Calculations on barium tetrafluoroborate (No. 87) with r2SCAN+rVV10 yield an atomic volume of 17.4 Å³ per atom. In the lab, Ba(BF4)2 (C2/m) shows a volume of 12.61 Å³/atom (200 K, diffraction).